Relaxed structures from a DFT study of interstitial Mo in Sb2Se3 (Pnma)

They can include metastable forms and reference structures, such as a clean host or a free molecule. Learned potentials proposed many of the starting structures, and made any amorphous part.

A periodic cell (MoSb48Se72, charge +4, atomic moments summing to 1.7 μB), relaxed in r2SCAN+rVV10:
121
Lattice="0 11.9659 11.609 0 11.9659 -11.609 -12.0115 0 11.609" pbc="T T T"
Se -0.573 10.907 -7.324
Se -0.624 14.946 -7.31
Sb -1.689 12.865 -5.439
Sb -1.611 8.888 -5.308
Sb -6.3 10.93 -3.883
Se -2.383 10.866 -3.59
Se -2.522 14.871 -3.614
Se -2.454 6.989 -3.499
Se -8.528 10.91 -2.344
Sb -0.344 18.941 -2.1
Sb -0.363 14.9 -2.045
Sb -0.284 3.012 -1.868
Sb -0.289 10.937 -1.858
Sb -0.334 6.978 -1.768
Se -5.408 13.009 -1.678
Se -5.343 8.988 -1.513
Se -5.416 16.951 -1.431
Se -1.521 16.912 -0.703
Se -1.523 20.98 -0.699
Se -1.564 4.959 -0.561
Sb -7.79 12.892 -0.569
Se -1.551 12.915 -0.649
Sb -7.759 8.951 -0.534
Se -1.569 9.005 -0.548
Sb -4.316 6.966 0.251
Sb -4.235 15.036 0.428
Se -10.465 11.039 0.541
Sb -4.25 18.948 0.452
Sb -4.201 10.992 0.572
Se -6.625 6.986 1.445
Se -6.629 10.987 1.508
Se -6.641 14.89 1.465
Sb -11.672 12.962 1.976
Se -3.48 4.995 2.229
Se -3.485 8.971 2.233
Se -3.451 16.937 2.23
Se -3.454 20.952 2.223
Se -3.462 12.996 2.292
Se -9.397 9.051 3.253
Se -9.462 13.001 3.521
Sb -5.732 4.914 3.578
Sb -5.724 9.059 3.61
Se -9.471 16.973 3.559
Sb -5.626 12.961 3.903
Sb -5.626 16.947 3.869
Sb -5.622 20.946 3.86
Se -0.619 18.946 4.075
Se -0.645 6.987 4.304
Se -0.609 10.989 4.301
Se -0.565 15.035 4.299
Sb -10.156 6.99 4.632
Se -4.47 7.006 5.036
Se -4.381 18.943 5.143
Se -4.569 3.066 5.178
Se -4.559 10.912 5.191
Se -4.401 14.973 5.211
Se -4.398 22.908 5.21
Sb -10.204 11.06 5.29
Sb -10.256 14.977 5.374
Sb -10.268 18.955 5.356
Sb -1.758 4.935 6.222
Sb -1.753 9.032 6.227
Sb -1.679 13.07 6.175
Sb -1.58 17.045 6.315
Se -7.495 16.975 6.374
Se -7.497 20.893 6.374
Se -7.488 0.991 6.466
Se -7.712 5.23 6.469
Se -7.675 8.817 6.514
Se -7.495 12.957 6.463
Se -11.299 12.895 7.223
Mo -9.473 7.007 7.345
Sb -5.96 6.987 7.275
Se -11.395 16.93 7.311
Se -11.161 5.034 7.421
Se -11.163 8.94 7.354
Sb -6.303 14.973 7.73
Sb -6.274 18.938 7.741
Sb -6.371 2.909 8.02
Se -2.547 6.985 8.01
Sb -6.372 11.016 7.984
Se -2.52 11.065 8
Se -2.386 15.061 8.02
Se -8.519 14.999 9.278
Se -8.496 18.935 9.283
Se -8.611 2.987 9.408
Se -8.593 10.976 9.41
Se -8.577 6.972 9.549
Sb -0.364 11.019 9.571
Se -5.399 12.932 9.983
Se -5.341 16.929 10.108
Se -5.386 8.974 10.177
Se -1.555 13.007 10.97
Sb -7.785 13.007 11.054
Sb -7.76 16.965 11.083
Sb -7.718 4.842 11.395
Sb -7.691 9.092 11.38
Sb -4.238 10.91 12.028
Se -10.464 14.897 12.148
Se -10.513 18.949 12.068
Sb -4.208 14.919 12.162
Se -10.479 3.004 12.278
Se -10.51 6.987 12.267
Se -10.472 10.976 12.284
Se -6.638 6.981 13.134
Se -6.641 11.018 13.08
Se -6.617 14.947 13.158
Sb -11.722 16.928 13.349
Sb -11.721 20.972 13.351
Sb -11.662 12.981 13.6
Sb -11.671 4.997 13.672
Sb -11.671 8.984 13.664
Se -3.466 12.94 13.907
Se -9.406 16.891 14.867
Se -9.451 12.944 15.139
Se -9.471 8.96 15.166
Sb -5.626 12.971 15.517
Sb -10.199 14.877 16.922
Sb -10.244 10.963 16.986
Se -11.286 13.033 18.834
Se -11.387 9.002 18.918

A periodic cell (MoSb24Se36, charge +4, atomic moments summing to 1.6 μB), relaxed in r2SCAN+rVV10 with forces of up to 0.10 eV/Å left:
61
Lattice="0 0 -11.609 0 -11.9659 0 -12.0115 0 0" pbc="T T T"
Sb -4.323 -0.887 -11.369
Sb -4.216 -8.843 -11.077
Sb -4.215 -4.802 -11.083
Se -10.531 -5.084 -10.962
Se -10.426 -1.109 -11.028
Se -10.477 -9.101 -10.913
Se -6.655 -8.814 -10.26
Se -6.632 -4.933 -10.16
Se -6.633 -0.893 -10.194
Sb -11.742 -11.114 -9.779
Sb -11.733 -3.058 -9.774
Se -3.433 -10.804 -9.462
Sb -11.665 -7.09 -9.373
Se -3.42 -2.871 -9.425
Se -3.404 -6.903 -9.339
Se -9.602 -3.054 -8.062
Se -9.613 -11.125 -8.044
Se -9.465 -7.07 -8.015
Sb -5.624 -2.882 -7.868
Sb -5.624 -10.834 -7.819
Sb -5.633 -6.851 -7.778
Se -0.641 -9.05 -7.274
Se -0.646 -5.082 -7.261
Se -0.786 -1.123 -7.122
Se -4.39 -0.839 -6.563
Se -4.458 -4.85 -6.464
Se -4.473 -8.851 -6.398
Sb -10.205 -1.141 -6.278
Sb -10.248 -9.138 -6.189
Sb -10.238 -5.099 -6.208
Sb -1.616 -7.087 -5.494
Sb -1.729 -11.217 -5.399
Sb -1.691 -2.974 -5.354
Se -7.54 -10.932 -5.288
Se -7.577 -6.905 -5.313
Se -7.57 -2.813 -5.343
Se -11.39 -11.002 -4.254
Se -11.312 -7.072 -4.315
Se -11.378 -3.133 -4.233
Sb -6.413 -8.921 -3.994
Sb -6.484 -4.839 -4.004
Sb -6.365 -0.913 -3.836
Se -2.471 -1.066 -3.519
Se -2.474 -8.956 -3.396
Se -2.581 -5.337 -3.306
Se -8.596 -8.914 -2.312
Se -8.613 -4.893 -2.307
Se -8.527 -0.949 -2.306
Sb -0.207 -1.042 -2.002
Sb -0.039 -9.104 -1.921
Mo -3.312 -7.228 -1.937
Sb -0.142 -4.961 -1.929
Se -5.642 -6.633 -1.74
Se -5.361 -10.87 -1.595
Se -5.33 -2.924 -1.55
Se -1.413 -11.011 -0.66
Se -1.458 -3.011 -0.674
Sb -7.735 -10.939 -0.511
Sb -7.959 -7.002 -0.452
Se -1.317 -7.026 -0.528
Sb -7.725 -2.968 -0.488

A periodic cell (MoSb24Se36, charge +2, atomic moments summing to 1.7 μB), relaxed in r2SCAN+rVV10 with forces of up to 0.13 eV/Å left:
61
Lattice="0 0 -11.609 0 -11.9659 0 -12.0115 0 0" pbc="T T T"
Sb -4.343 -0.929 -11.242
Sb -4.519 -8.835 -11.06
Sb -4.456 -4.98 -11.069
Se -10.326 -4.899 -11.132
Se -10.438 -8.981 -11.048
Se -10.516 -1.048 -10.949
Mo -8.938 -6.959 -10.293
Se -6.771 -0.984 -10.22
Se -6.954 -8.864 -9.969
Se -6.918 -4.992 -10.023
Sb -11.721 -7.072 -9.806
Sb -11.643 -3.062 -9.584
Sb -11.655 -11.06 -9.462
Se -3.634 -10.871 -9.42
Se -3.602 -2.984 -9.405
Se -3.58 -6.922 -9.316
Se -9.437 -10.98 -8.051
Se -9.464 -3.014 -8.044
Se -9.155 -6.951 -7.799
Sb -5.739 -10.941 -7.7
Sb -5.799 -6.921 -7.682
Sb -5.719 -2.9 -7.719
Se -0.54 -8.925 -7.354
Se -0.602 -0.972 -7.4
Se -0.59 -5.003 -7.299
Se -4.438 -0.918 -6.46
Se -4.487 -8.954 -6.444
Se -4.483 -4.867 -6.441
Sb -10.23 -1.025 -6.282
Sb -10.224 -9.048 -6.174
Sb -10.251 -4.92 -6.177
Sb -1.696 -6.961 -5.455
Sb -1.734 -10.956 -5.392
Sb -1.75 -2.998 -5.362
Se -7.528 -11.014 -5.214
Se -7.394 -6.992 -5.165
Se -7.521 -2.931 -5.201
Se -11.359 -2.944 -4.36
Se -11.354 -10.964 -4.349
Se -11.367 -6.989 -4.328
Sb -6.214 -9.043 -3.951
Sb -6.207 -4.914 -3.933
Sb -6.341 -0.997 -3.763
Se -2.527 -8.956 -3.61
Se -2.495 -4.98 -3.607
Se -2.478 -0.97 -3.582
Se -8.603 -9.059 -2.562
Se -8.587 -4.873 -2.56
Se -8.593 -0.972 -2.298
Sb -0.376 -8.952 -2.092
Sb -0.336 -4.914 -2.048
Sb -0.365 -0.944 -1.874
Se -5.433 -6.946 -1.667
Se -5.445 -10.922 -1.489
Se -5.413 -2.971 -1.535
Sb -7.929 -6.981 -1.184
Se -1.538 -10.886 -0.609
Se -1.464 -6.908 -0.644
Se -1.541 -2.979 -0.613
Sb -7.835 -11.037 -0.479
Sb -7.804 -2.991 -0.465

A periodic cell (MoSb24Se36), relaxed in r2SCAN+rVV10 with forces of up to 0.16 eV/Å left:
61
Lattice="0 0 -11.609 0 -11.9659 0 -12.0115 0 0" pbc="T T T"
Sb -4.269 -5.075 -11.269
Sb -4.247 -8.994 -11.104
Se -10.435 -8.949 -10.965
Mo -6.27 -2.33 -10.986
Se -10.485 -5.029 -10.902
Se -10.545 -0.962 -10.937
Se -6.676 -4.845 -10.272
Se -6.624 -9.073 -10.084
Se -3.958 -2.865 -9.672
Sb -11.706 -10.887 -9.583
Sb -11.713 -7.029 -9.624
Sb -11.732 -2.999 -9.616
Se -3.465 -11.075 -9.483
Se -3.449 -6.987 -9.4
Se -7.295 -1.253 -9.178
Se -9.563 -10.87 -8.007
Se -9.544 -6.98 -8.017
Se -9.58 -3.015 -8.001
Sb -5.576 -10.98 -7.853
Sb -5.618 -7.013 -7.776
Sb -5.779 -3.15 -7.499
Se -0.664 -0.934 -7.277
Se -0.672 -8.933 -7.19
Se -0.667 -4.957 -7.248
Se -4.424 -8.983 -6.486
Se -4.424 -1.075 -6.461
Se -4.322 -5.106 -6.374
Sb -10.281 -8.933 -6.188
Sb -10.295 -5.025 -6.207
Sb -10.299 -0.958 -6.232
Se -7.509 -11.029 -5.28
Sb -1.748 -10.866 -5.295
Sb -1.731 -6.905 -5.296
Sb -1.714 -2.933 -5.32
Se -7.512 -6.949 -5.247
Se -7.494 -3.088 -5.184
Se -11.372 -10.946 -4.268
Se -11.35 -6.929 -4.266
Se -11.342 -2.942 -4.28
Sb -6.238 -1.014 -3.928
Sb -6.48 -9.006 -3.823
Sb -6.265 -5.066 -3.803
Se -2.469 -8.905 -3.485
Se -2.439 -4.915 -3.487
Se -2.452 -0.948 -3.518
Se -8.613 -0.979 -2.544
Se -8.599 -9.047 -2.288
Se -8.525 -5.068 -2.341
Sb -0.238 -8.868 -1.953
Sb -0.287 -0.92 -1.955
Sb -0.245 -4.907 -1.938
Se -5.272 -10.954 -1.788
Se -5.219 -2.936 -1.656
Se -5.383 -7.061 -1.554
Sb -8.659 -2.946 -0.721
Se -1.426 -10.83 -0.62
Sb -7.803 -7.203 -0.561
Se -1.48 -6.898 -0.604
Se -1.459 -2.944 -0.583
Sb -7.376 -11.785 -0.391
Sb -4.073 -0.842 -0.105

A periodic cell (MoSb24Se36, charge -2, atomic moments summing to 1.6 μB), relaxed in r2SCAN+rVV10 with forces of up to 0.11 eV/Å left:
61
Lattice="0 0 -11.609 0 -11.9659 0 -12.0115 0 0" pbc="T T T"
Sb -4.245 -8.896 -11.222
Sb -4.189 -4.875 -11.183
Sb -4.212 -0.894 -11.239
Se -10.564 -5.013 -10.976
Se -10.425 -0.965 -10.952
Se -10.522 -9.077 -10.943
Se -6.627 -8.965 -10.166
Se -6.704 -4.965 -10.17
Se -6.649 -0.982 -10.167
Sb -11.74 -11.058 -9.574
Sb -11.745 -6.991 -9.566
Sb -11.782 -3.065 -9.595
Se -3.474 -10.932 -9.399
Se -3.48 -6.949 -9.393
Se -3.556 -2.986 -9.339
Se -9.528 -6.995 -8.162
Se -9.523 -10.966 -8.059
Se -9.517 -2.989 -8.138
Sb -5.732 -6.881 -7.884
Sb -5.668 -10.937 -7.842
Sb -5.754 -2.954 -7.845
Se -0.682 -4.955 -7.395
Se -0.667 -9.014 -7.21
Se -0.627 -0.889 -7.13
Se -4.52 -8.844 -6.572
Se -4.532 -4.934 -6.486
Se -4.47 -1.002 -6.517
Sb -10.283 -4.935 -6.387
Sb -10.267 -8.998 -6.196
Sb -10.219 -0.984 -6.155
Sb -2.011 -10.783 -5.394
Se -7.37 -11.007 -5.284
Sb -1.686 -2.807 -5.29
Se -7.555 -7.016 -5.229
Sb -1.84 -6.928 -5.227
Se -7.571 -3.021 -5.19
Se -11.397 -6.924 -4.411
Se -11.282 -3.034 -4.386
Se -10.666 -10.968 -4.216
Sb -6.216 -8.962 -3.952
Sb -6.366 -5.014 -3.864
Sb -6.293 -1.052 -3.876
Se -2.695 -8.947 -3.498
Se -2.529 -4.925 -3.524
Se -2.375 -0.899 -3.424
Mo -0.738 -10.634 -2.976
Se -8.408 -8.993 -2.336
Se -8.546 -5.002 -2.284
Se -8.487 -1.012 -2.3
Sb -11.467 -8.423 -1.82
Sb -0.433 -4.966 -1.753
Sb -0.041 -1.01 -1.724
Se -5.364 -6.977 -1.574
Se -5.346 -2.988 -1.56
Se -5.315 -10.978 -1.543
Se -1.482 -7.1 -0.659
Se -1.578 -11.205 -0.516
Sb -7.73 -11.005 -0.521
Sb -7.738 -6.984 -0.497
Sb -7.702 -3.019 -0.442
Se -1.742 -3.31 -0.296

A periodic cell (MoSb24Se36, charge -4), relaxed in r2SCAN+rVV10:
61
Lattice="0 0 -11.609 0 -11.9659 0 -12.0115 0 0" pbc="T T T"
Se -10.228 -8.955 -11.3
Sb -4.283 -8.993 -11.176
Sb -4.266 -5.068 -11.113
Sb -4.225 -1.034 -11.088
Se -10.521 -5.112 -10.958
Se -10.457 -0.996 -10.954
Se -6.682 -9.03 -10.1
Se -6.644 -5.029 -10.012
Se -6.626 -1.029 -10.031
Sb -0.374 -11.247 -9.851
Sb -11.733 -3.029 -9.878
Sb -0.448 -6.73 -9.849
Se -3.55 -10.975 -9.292
Se -3.589 -7.043 -9.295
Se -3.459 -3.032 -9.299
Mo -11.171 -8.995 -8.916
Se -9.328 -10.819 -8.228
Se -9.367 -7.107 -8.203
Se -9.444 -3.017 -8.14
Sb -5.749 -10.982 -7.659
Sb -5.653 -2.99 -7.721
Sb -5.807 -6.915 -7.613
Se -1.175 -8.946 -7.405
Se -0.553 -0.997 -7.275
Se -0.577 -4.976 -7.234
Sb -9.925 -9.001 -6.423
Se -4.573 -8.953 -6.373
Sb -10.141 -5.032 -6.402
Se -4.438 -4.976 -6.377
Sb -10.128 -0.958 -6.45
Se -4.424 -0.97 -6.381
Sb -1.69 -10.908 -5.485
Sb -1.684 -7.045 -5.49
Sb -1.674 -2.988 -5.254
Se -7.494 -3.069 -5.098
Se -7.442 -11.065 -5.024
Se -7.445 -7.014 -5.027
Se -11.323 -10.98 -4.405
Se -11.349 -6.958 -4.349
Se -11.289 -2.994 -4.232
Sb -6.135 -9.048 -3.684
Sb -6.3 -1.095 -3.716
Se -2.385 -8.99 -3.596
Sb -6.332 -5.045 -3.635
Se -2.488 -4.907 -3.473
Se -2.459 -1.01 -3.472
Se -8.386 -9.025 -2.261
Se -8.561 -5.01 -2.16
Se -8.514 -1.062 -2.185
Sb -0.068 -8.961 -2.116
Sb -0.235 -4.949 -2.142
Sb -0.213 -0.991 -2.116
Se -5.343 -11.016 -1.46
Se -5.354 -7.001 -1.452
Se -5.38 -3.034 -1.365
Se -1.462 -7.048 -0.799
Se -1.425 -10.858 -0.732
Se -1.421 -2.943 -0.573
Sb -7.846 -10.938 -0.36
Sb -7.951 -7.132 -0.306
Sb -7.792 -3.02 -0.308

A periodic cell (MoSb48Se72, charge +6), relaxed in r2SCAN+rVV10:
121
Lattice="0 11.9659 11.609 0 11.9659 -11.609 -12.0115 0 11.609" pbc="T T T"
Se -0.646 10.963 -7.544
Se -0.589 14.876 -7.309
Se -4.355 10.997 -6.454
Sb -1.635 9.077 -5.371
Sb -1.667 12.851 -5.367
Sb -6.266 10.974 -3.83
Se -2.351 7.115 -3.592
Se -2.37 14.806 -3.593
Se -2.325 10.956 -3.538
Se -8.487 10.979 -2.314
Sb -0.35 3.06 -2.055
Sb -0.347 18.872 -2.067
Sb -0.276 7.033 -1.835
Sb -0.276 14.89 -1.841
Sb -0.252 10.954 -1.564
Se -5.333 8.97 -1.499
Se -5.34 12.995 -1.492
Se -1.546 16.869 -0.669
Se -1.523 20.89 -0.716
Se -1.532 5.065 -0.636
Sb -7.746 8.992 -0.515
Se -1.594 8.95 -0.517
Sb -7.762 12.946 -0.522
Se -1.587 12.967 -0.52
Sb -4.323 10.996 0.258
Se -10.521 10.974 0.449
Sb -4.214 19.019 0.45
Sb -4.196 6.971 0.595
Sb -4.216 15.012 0.58
Se -6.631 6.949 1.514
Se -6.633 10.973 1.459
Se -6.631 15.001 1.555
Sb -11.756 12.995 1.712
Se -3.49 12.976 2.237
Se -3.456 20.945 2.22
Se -3.473 4.95 2.302
Se -3.487 8.982 2.252
Se -3.478 17.014 2.303
Se -9.406 8.9 3.23
Se -9.417 13.029 3.242
Se -9.457 16.955 3.544
Sb -5.741 8.91 3.6
Sb -5.749 13.079 3.569
Sb -5.63 5.021 3.94
Sb -5.606 20.964 3.889
Sb -5.631 16.966 3.962
Se -0.61 6.947 4.324
Se -0.635 10.971 4.33
Se -0.603 14.983 4.314
Se -0.569 19.019 4.282
Sb -10.171 10.954 4.608
Se -4.494 10.961 5.022
Se -4.402 2.988 5.224
Sb -10.185 6.909 5.239
Se -4.572 7.063 5.204
Se -4.559 14.897 5.179
Se -4.384 18.998 5.226
Sb -10.209 15.007 5.25
Sb -10.26 18.939 5.428
Sb -1.703 4.854 6.205
Sb -1.777 8.908 6.236
Sb -1.767 13.042 6.237
Sb -1.682 17.086 6.192
Se -7.48 0.959 6.381
Se -7.479 21.005 6.375
Se -7.477 4.986 6.464
Se -7.744 9.185 6.504
Se -7.777 12.702 6.485
Se -7.469 16.978 6.47
Se -11.279 5.09 7.212
Sb -5.977 10.963 7.235
Se -11.302 16.841 7.232
Se -11.119 9.064 7.281
Se -11.132 12.853 7.31
Mo -9.546 10.982 7.399
Sb -6.294 2.96 7.725
Sb -6.289 19.006 7.723
Sb -6.387 6.909 8.028
Se -2.529 6.88 8.01
Se -2.558 10.968 8.003
Sb -6.354 15.075 8.047
Se -2.522 15.074 8.004
Se -8.529 2.937 9.262
Se -8.527 19.023 9.256
Se -8.614 6.979 9.433
Se -8.601 14.967 9.409
Se -8.676 10.952 9.527
Sb -0.359 10.97 9.508
Se -5.411 16.911 9.915
Se -5.417 5.041 9.953
Se -5.418 8.993 10.181
Se -5.394 12.97 10.17
Se -1.533 13.026 10.894
Sb -7.816 4.908 11.016
Sb -7.808 17.049 11.013
Sb -7.656 13.149 11.436
Sb -7.66 8.805 11.475
Sb -4.254 10.982 12.039
Sb -4.214 14.89 12.048
Se -10.473 3.047 12.141
Se -10.468 18.885 12.132
Se -10.464 6.974 12.325
Se -10.511 10.957 12.346
Se -10.471 14.95 12.3
Se -6.631 6.926 13.107
Se -6.639 10.982 13.139
Se -6.646 15.028 13.076
Sb -11.756 20.915 13.302
Sb -11.673 4.97 13.587
Sb -11.671 16.969 13.576
Sb -11.676 8.95 13.766
Sb -11.67 12.986 13.756
Se -3.459 12.985 13.834
Se -9.45 16.925 15.121
Se -9.463 8.979 15.215
Se -9.456 12.945 15.202
Sb -5.618 12.982 15.497
Sb -10.259 10.971 17.004
Sb -10.244 14.96 17.019
Se -11.403 8.94 18.922
Se -11.394 13.004 18.919

A periodic cell (MoSb48Se72, charge +6), relaxed in r2SCAN+rVV10:
121
Lattice="0 11.9659 11.609 0 11.9659 -11.609 -12.0115 0 11.609" pbc="T T T"
Sb -0.147 12.867 -10.033
Se -0.64 11.024 -7.366
Se -0.725 14.99 -7.319
Sb -1.772 9.091 -5.371
Sb -1.812 13.04 -5.423
Sb -6.337 10.98 -3.86
Se -2.476 11.053 -3.561
Se -2.493 14.99 -3.585
Se -2.469 7.127 -3.543
Sb -0.179 3.025 -2.519
Se -8.541 11.062 -2.202
Sb -0.339 7.152 -1.952
Sb -0.32 14.986 -1.957
Sb -0.359 11.044 -1.887
Sb -0.371 18.929 -1.898
Se -5.385 9.022 -1.465
Se -5.327 13.075 -1.404
Se -5.341 16.882 -1.401
Se -1.555 5.201 -0.664
Se -1.567 9.106 -0.574
Se -1.571 13.06 -0.607
Se -1.584 16.914 -0.611
Se -1.573 20.87 -0.58
Sb -7.743 12.944 -0.537
Sb -7.715 8.964 -0.335
Sb -4.281 7.018 0.444
Sb -3.982 14.983 0.409
Sb -4.269 11.017 0.506
Sb -4.27 18.946 0.511
Se -10.556 10.969 0.72
Se -6.66 7.022 1.531
Se -6.672 11.037 1.512
Sb -0.105 5.152 1.58
Se -6.407 14.99 1.834
Mo -8.758 14.978 2.004
Se -3.466 5.025 2.252
Se -3.484 9.01 2.282
Se -3.44 12.993 2.299
Se -3.447 16.971 2.306
Se -3.483 20.947 2.283
Se -9.246 13.205 3.364
Se -9.241 16.761 3.355
Se -9.499 8.939 3.52
Sb -5.643 5.02 3.836
Sb -5.634 9.018 3.834
Sb -5.644 20.944 3.818
Sb -5.589 12.962 3.993
Sb -5.595 17.015 4.002
Se -0.643 6.985 4.234
Se -0.638 11.043 4.358
Se -0.677 14.989 4.406
Se -0.637 18.933 4.361
Se -4.466 3.013 5.195
Sb -10.178 6.972 5.206
Se -4.486 7.023 5.221
Se -4.49 22.936 5.228
Se -4.416 10.957 5.263
Se -4.423 14.984 5.297
Se -4.421 19.009 5.27
Sb -10.362 10.832 5.446
Sb -10.37 19.144 5.448
Sb -10.496 14.99 5.528
Sb -1.814 4.975 6.184
Sb -1.777 8.933 6.242
Sb -1.761 12.954 6.215
Sb -1.766 17.044 6.216
Se -7.528 1.011 6.389
Se -7.525 4.989 6.378
Se -7.54 12.964 6.45
Se -7.579 8.953 6.502
Se -7.538 16.971 6.458
Se -7.585 20.978 6.511
Se -11.306 9.092 7.219
Se -11.362 13.031 7.212
Se -11.365 16.949 7.209
Se -11.408 5.028 7.397
Sb -6.33 3.001 7.706
Sb -6.337 6.974 7.744
Sb -6.385 14.966 7.808
Sb -6.395 10.968 7.879
Sb -6.396 18.958 7.892
Se -2.489 6.959 8.043
Se -2.467 10.883 8.062
Se -2.548 14.994 8.084
Se -8.557 3.003 9.279
Se -8.542 6.927 9.389
Se -8.56 10.972 9.417
Se -8.555 14.968 9.384
Se -8.559 18.965 9.43
Sb -0.339 10.858 9.657
Se -5.383 8.956 10.139
Se -5.377 12.968 10.147
Se -5.375 16.975 10.148
Se -1.564 12.824 10.921
Sb -7.779 5 11.02
Sb -7.777 12.97 11.169
Sb -7.766 16.945 11.194
Sb -7.703 8.988 11.287
Sb -4.287 10.966 12.044
Se -10.684 3.005 12.085
Sb -4.287 14.971 12.051
Se -10.509 14.988 12.217
Se -10.533 18.93 12.249
Se -10.525 7.046 12.332
Se -10.53 11.047 12.256
Se -6.668 6.955 13.131
Se -6.664 10.948 13.135
Se -6.63 14.973 13.143
Sb -11.745 9.075 13.632
Sb -11.733 13.033 13.574
Sb -11.742 16.952 13.557
Sb -11.758 20.904 13.629
Se -3.479 12.949 13.858
Se -9.499 9.075 15.146
Se -9.492 13.05 15.1
Se -9.504 16.921 15.096
Sb -5.65 12.978 15.469
Sb -10.182 11.05 16.824
Sb -10.236 14.995 16.909
Se -11.311 8.924 18.829
Se -11.409 12.987 19.012

A periodic cell (MoSb24Se36, charge +6), relaxed in r2SCAN+rVV10 with forces of up to 0.13 eV/Å left:
61
Lattice="0 0 -11.609 0 -11.9659 0 -12.0115 0 0" pbc="T T T"
Sb -4.279 -4.872 -11.192
Sb -4.276 -1.082 -11.209
Se -10.454 -5.022 -11.01
Se -10.45 -1.073 -11.022
Se -10.361 -9.025 -10.924
Se -6.47 -8.943 -10.128
Se -6.65 -5.017 -10.126
Se -6.641 -0.937 -10.129
Sb -11.716 -3.035 -9.806
Sb -11.6 -10.99 -9.621
Sb -11.596 -7.052 -9.612
Se -3.478 -2.976 -9.385
Se -3.158 -10.913 -9.345
Se -3.138 -6.973 -9.346
Mo -4.345 -8.938 -9.193
Se -9.492 -11.035 -7.953
Se -9.642 -3.014 -8
Se -9.491 -6.958 -7.944
Sb -5.716 -2.961 -7.877
Sb -6.208 -11.092 -7.393
Sb -6.219 -6.765 -7.39
Se -0.602 -8.99 -7.318
Se -0.765 -5.011 -7.157
Se -0.75 -0.995 -7.173
Se -4.62 -8.9 -6.688
Se -4.507 -0.925 -6.551
Se -4.523 -4.969 -6.52
Sb -10.315 -9.002 -6.156
Sb -10.331 -4.988 -6.227
Sb -10.32 -1.041 -6.226
Sb -1.715 -11.079 -5.419
Sb -1.739 -6.884 -5.376
Sb -1.849 -2.997 -5.263
Se -7.59 -2.995 -5.192
Se -7.561 -11.071 -5.054
Se -7.566 -6.936 -5.058
Se -11.429 -10.959 -4.226
Se -11.431 -7.02 -4.228
Se -11.5 -2.993 -4.13
Sb -6.313 -4.889 -3.863
Sb -6.268 -1.114 -3.874
Sb -6.304 -8.973 -3.591
Se -2.598 -5.024 -3.521
Se -2.602 -0.963 -3.535
Se -2.615 -8.964 -3.309
Se -8.528 -8.965 -2.283
Se -8.47 -4.953 -2.226
Se -8.431 -1.01 -2.239
Sb -0.394 -4.956 -2.057
Sb -0.406 -1.021 -2.066
Sb -0.25 -8.975 -1.997
Se -5.341 -6.944 -1.678
Se -5.331 -10.977 -1.635
Se -5.283 -2.988 -1.367
Sb -3.578 -8.944 -0.76
Se -1.558 -2.986 -0.627
Sb -7.717 -11.037 -0.481
Se -1.493 -10.891 -0.492
Se -1.452 -7.016 -0.49
Sb -7.713 -6.917 -0.489
Sb -7.774 -2.998 -0.321
